Task: estimate the DFT-HSE06 result for Cd2ZnSe3 in P3m1.
Answer: theoretical band gap 1.62 eV
Experiment gives Cd2ZnSe3 (alloy, P63mc) a band gap of 1.99 eV (295 K, photoluminescence).

Q: What does MVS give for Co2Pt8ZnCd in I4/mmm?
A: The density of states within about 0.4 eV of the Fermi level is 0.647 states/eV per atom, the spin polarisation near the Fermi level is -47.51 % and the largest spin moment on one atom is 2.269 μB.

Task: estimate the DFT-PBEsol result for CsNa2BiBr6 in R3 (-1.2% biaxial strain in the (0001) plane) (remark: without LO-TO splitting).
Answer: top optical phonon 171 cm-1

Q: What does r2SCAN+D3(BJ) give for BiSbOS2 in P4/nmm (+1.5% biaxial strain in the (001) plane)?
A: The energy relative to the unstrained cell is 5.774 meV/atom and the mean in-plane stress, positive in tension is 2.897 GPa.

Task: estimate the r2SCAN+D4 result for Ga7N2P5 in R3m.
Answer: volume 17.4 Å³/atom

Q: What does BEEF-vdW give for ScCd2 in P6/mmm?
A: The lowest optical phonon at the zone centre (negative if imaginary) is 49.90 cm⁻¹.

Task: estimate the HISS result for cubic ZnS (-1% uniaxial strain along [001]).
Answer: theoretical smallest direct gap 3.899 eV
When unstrained ZnS (zincblende, F-43m) is measured, the band gap is 3.54 eV (300 K, direct).

Task: estimate the MACE-MPA-0+D3(BJ) (machine-learned potential) result for La6IrO12 in R-3 (+2.4% uniaxial strain along [0001]) (remark: without LO-TO splitting).
Answer: top optical phonon 579 cm-1

Task: estimate the PET-OMat-S (machine-learned potential) result for Ca4Fe in Pm-3m.
Answer: volume 35.7 Å³/atom

Task: estimate the r2SCAN+rVV10 result for TiVSeTe3 in P3m1.
Answer: density of states within about 0.2 eV of the Fermi level 0.305 states/eV per atom, spin polarisation near the Fermi level 42.40 % and largest spin moment on one atom 1.323 μB

Task: estimate the MACE-MPA-0 (machine-learned potential) result for Co4Cu5 in I4/mmm (on the lattice of Co4Pt5) (remark: without LO-TO splitting).
Answer: top optical phonon 161 cm-1

Task: estimate the DFT (LDA) result for CaMgZn2In in I-4m2 (remark: doubtful: it relaxed to a cell whose proportions differ from the given one's by over 8%).
Answer: density of states within about 0.2 eV of the Fermi level 0.508 states/eV per atom, elastic constant C11 58.03 GPa, elastic constant C12 69.60 GPa, elastic constant C13 47.29 GPa, elastic constant C33 92.25 GPa and elastic constant C44 34.61 GPa